Computed values

| formula | space group | case | expt. | theory | cell volume per atom [A^3/atom] |
|---|---|---|---|---|---|
| RuIn3 | P42/mnm | - | - | PET-MAD-S 1.6 (machine-learned potential) | 22 |
| Sr₂ErPt₄Ga₃ intermetallic | P4̄m2, no. 115 | - | - | GGA-PBEsol | 21 |
| Pb₃P₂Se₆ | P3̄, no. 147 | uniaxial [11̄00] strain of -1% | - | r²SCAN | 29 |
| Pd2Cu2Ag3 | Cm | +1% biaxial strain in the (010) plane | - | EAM (force field) | 15 |
| Ca₂PdIrIn intermetallic | Pmmm, no. 47 | - | - | r²SCAN | 23 |
| AuCN | R3m, no. 160 | - | - | r²SCAN+rVV10 | 18 |
| titanium tantalum nitride (Ti₃Ta₂N₄) | C2/m, no. 12 | pressure: 4 GPa | - | r²SCAN+SOC | 11 |
| MoReTe4 | P-6m2 | - | - | rev-vdW-DF2 | 26 |
| Ga₆IrTeSe | P6̄2c, no. 190 | - | - | GGA-PBEsol | 20 |
| Ga₅N₄P | I4̄m2, no. 119 | - | - | SG4 | 13 |
| scandium phosphide (ScP) | P6̄m2, no. 187 | uniaxial [112̄0] strain of +3% | unstrained ScP (Fm-3m): volume = 18.74 Å³/atom (diffraction) | CHGNet 0.3.0 (machine-learned potential) | 20 |
| hafnium nitride (Hf₅N₄) | I4/m, no. 87 | -3.6% equibiaxial strain in (110) | - | CHGNet 0.3.0 (machine-learned potential) | 13 |